First-principles data

HfNb6Mo2 (C2/m), (10-1) surface / r2SCAN meta-GGA / WF: 4.19 eV
Heusler Ni2TiIn / revTPSS / calculated band-gap energy: 0.00 eV
Co2Si (Pnma) / OFR2 / atomic volume: 10.3 Å3/atom [experiment: volume 10.89 Å³/atom (diffraction)]
MgCdZn2S4 (I-42m) / HSE06 hybrid DFT / calculated smallest valence-to-conduction band separation at the same k-point: 3.21 eV